We ran HSE03 on an ultrathin sheet of Mo2TeS3 and found that its ionization energy is 5.66 eV.
We ran DFT (PBE) on the (11-20) surface of MgZnO2 (space group P3m1) (6.5 Å film) and found that its ionization energy is 5.60 eV.
When the TlSe-type TlInTe2(100) surface (12.6 Å film) is calculated with DFT (PBEsol), the ionization energy is 5.14 eV.
We ran DFT (PBE) on the (110) surface of Ta2O5 (space group Cmmm) (11.0 Å film) and found that its ionization energy is 6.56 eV.
When the rock-salt NaF(001) surface (space group No. 225) (11.6 Å film) is calculated with SCAN, the ionization energy is 7.23 eV.
When an ultrathin sheet of monoclinic AgAlCl4 (space group No. 12) (1 layer) is calculated with PBE+D3(BJ), the ionization energy is 6.38 eV.
We ran HSE06@PBE on an ultrathin sheet of monoclinic PbSnO2 (space group No. 11) (2 layers) and found that its ionization energy is 4.71 eV.
We ran PBE+D3(BJ) on the zinc-blende CdSe(110) surface (11.0 Å film) and found that its ionization energy is 5.69 eV. When CdSe (wurtzite, P63mc) is measured, the ionisation energy is 6.62 eV ((110) face, photothreshold).
When an ultrathin sheet of orthorhombic Nb4SiTe4 (space group No. 55) (1 layer) is calculated with optB88-vdW, the ionization energy is 5.00 eV.
We ran rev-vdW-DF2 on an ultrathin sheet of orthorhombic WMoO6 (space group No. 38) (1 layer) (remark: doubtful) and found that its ionization energy is 8.21 eV.
When the (100) surface of HfGeO4 (space group Cmmm) (6.5 Å film) is calculated with DFT (PBEsol), the ionization energy is 8.05 eV.
We ran r2SCAN meta-GGA on the (111) surface of Cu2O (space group Pn-3m) (9.8 Å film) and found that its ionization energy is 4.86 eV. As measured, the (111) surface of Cu2O (Pn-3m) has an ionisation energy of 5.54 eV (cuprite, simple cubic, (111) face, 300 K, photoemission with 6 eV laser light).